Simulation summary

At the GGA-PBEsol level, C6 Ta1 V4 W1 in No. 174 shows a V/N of 9.7 A^3/atom.
At the LDA level, a 2D sheet of Hf1 S8 Sn3 shows an IP of 6.79 eV.
According to PET-MAD-S 1.6+D3(BJ) (machine-learned potential), Ge3 Hf1 N8 Si2 in No. 5 has an isotropic shear modulus μ (Hill approximation) of 92.93 GPa, a Hill Young's modulus EH of 237.7 GPa, a max. Γ phonon freq. (computed cell) of 943.8 cm^-1, a Hill-averaged Poisson ratio of 0.279, an aggregate compressional wave velocity VP of 7.071 km/s and a speed of sound (shear waves, polycrystal) of 3.915 km/s.
According to SevenNet-l3i5 (machine-learned potential), Ge1 Mg4 O4 Se4 Sn1 in No. 8 has a heat of formation of -1.40 eV per atom.
According to r²SCAN, the (100) surface of SrPd2As2 in I4/mmm (6.5 Å film) has an average nearest-neighbour interatomic distance of 2.624 Å, an extent of the slab's atomic coordinates along the surface normal of 4.695 Å and a shortest interatomic distance of 2.453 Å.
At the GGA-PBEsol level, a neutral interstitial Li atom (Li_{i}) in Al2 Ga1 N3 in No. 156 (supercell size: 24 atoms) shows a displacement d_max of the most displaced host atom of 0.094 Å.
According to GGA-PBE, the (010) surface of Al1 B1 N2 in No. 26 (10.0 Å thin film) (remark: doubtful: it includes the strain energy of another functional's geometry) has an E_surf of 2.73 J m⁻².
According to r²SCAN, the (11-20) surface of Al3PAs2 in P3m1 (5.9 Å film) (remark: doubtful: it includes the strain energy of another functional's geometry) has an E_surf of 0.96 J m⁻².
At the PET-MAD-S 1.6 (machine-learned potential) level, Ta3NbC4 in Pm-3m shows a bulk elastic modulus of 252 GPa.
According to GGA-PBE, the (11-20) surface of Ge4 Ni1 Ru1 in No. 166 (8.1 Å thin film) has a density of states N(E) averaged over approximately EF ± 0.2 eV of 0.540 states/eV per atom.
According to HSE06@PBE, the (10-10) surface of CsCdBr3 (cesium cadmium bromide) in No. 194 (13.2 Å thin film) has an EA of 2.36 eV.
According to AM05, the (11-20) surface of Li2 Nb1 O6 Ta1 in No. 148 (10.3 Å thin film) has an EA of 3.83 eV.
According to r2SCAN+rVV10, the (101) surface of Cd (cadmium) in No. 139 (13.9 Å thin film) has a density of states N(E) averaged over approximately EF ± 0.2 eV of 0.388 states/eV per atom.
According to PET-MAD-S 1.6 (machine-learned potential), the (100) surface of Cu1 K1 S2 in No. 63 (13.5 Å thin film) has an E_surf of 0.23 J m⁻².
At the GGA-PBE level, the (0001) surface of Fe2O3 (ferric oxide) in No. 167 (6.6 Å thin film) shows a vacuum work function of 3.88 eV. Measurements on Fe2O3 (α, R-3c) find a work function of 5.4 eV (single crystal, (0001) face, polished and annealed).
At the GGA-PBE level, the (100) surface of Ba1 Br1 Cl1 in No. 129 (9.9 Å thin film) shows an average nearest-neighbour interatomic distance of 3.146 Å, an extent of the slab's atomic coordinates along the surface normal of 8.409 Å and a shortest interatomic distance of 3.094 Å.
According to PET-MAD-S 1.6 (machine-learned potential), ordered MoS1.5Se0.5 in No. 8 (remark: doubtful: it includes the strain energy of another functional's geometry) has a heat of formation of -0.92 eV per atom.
At the PBE+D3 level, the (11-20) surface of As1 Ga4 P2 Sb1 in No. 160 (8.1 Å thin film) shows an IP of 4.90 eV.
According to rev-vdW-DF2, the neutral Mo vacancy (VMo) (site 2 of 2) in Mo2 Nb1 Se8 W1 in No. 25 (supercell size: 24 atoms) has a density of states N(E) averaged over approximately EF ± 0.4 eV of 0.637 states/eV per atom.
At the PBE+D3(BJ) level, a 2D sheet of Hf1 S1 Se1 in No. 10 (layer number N = 1) shows an EA of 5.15 eV.
According to MACE-MPA-0 (machine-learned potential), Bi incorporated on the Sn sublattice (BiSn) in ordered Ge0.875Sn0.125 in No. 156 (site fraction 1/4) has a substitution energy of 0.63 eV.
At the GGA-PBEsol level, the (100) surface of monoclinic GaAlO3 (11.7 Å thin film) shows an EA of 3.71 eV.
According to PW91, AlInGa6P2As6 in Cm (remark: doubtful: it includes the strain energy of another functional's geometry) has a heat of formation of -0.34 eV per atom.
At the r²SCAN level, Ru incorporated on the Mo sublattice (RuMo) in a sheet of ordered W0.5Mo0.5O2 (site fraction 1/6) shows an EA of 6.04 eV.
According to revPBE, As incorporated on the Ge sublattice (AsGe) (next to 3 Co and 6 Ti) in Co3 Ge2 Si1 Ti3 in No. 174 (x_As = 16.7%) has a density of states N(E) averaged over approximately EF ± 0.4 eV of 0.754 states/eV per atom.
According to PBE0@PBE, the (110) surface of Li1 P1 S3 in No. 12 (16.9 Å thin film) has a theoretical VBM–CBM gap of 3.84 eV.
According to HSE06@PBE, the (100) surface of ordered In0.5Ga0.5N in No. 31 (5.0 Å thin film) has a theoretical VBM–CBM gap of 1.64 eV. Experimentally, In0.5Ga0.5N (alloy, wurtzite, P63mc) has a band gap of 1.75 eV (film, 295 K, optical absorption).
According to r²SCAN, the (0001) surface of ScInO3 in R-3 (4.8 Å film) has an E_surf of 1.43 J m⁻².
At the GGA-PBEsol level, the (010) surface of HfZrO4 in Pc (10.6 Å film) shows an IP of 6.96 eV.
At the GGA-PBEsol level, the neutral Ge vacancy (VGe) in scheelite zirconium germanate (supercell size: 24 atoms) shows a theoretical ε(lowest unoccupied) − ε(highest occupied) of 0.252 eV.
According to GGA-PBEsol, a neutral Nb antisite on the Co site (NbCo) in C15 NbCo2 in No. 227 (Nb-rich limit, 24-atom supercell) (remark: doubtful: it includes the strain energy of another functional's geometry) has a defect formation enthalpy ΔHf of 0.03 eV.
At the PET-OMat-S (machine-learned potential) level, C1 Mo2 N1 Ti2 in No. 44 shows a V/N of 12.7 A^3/atom.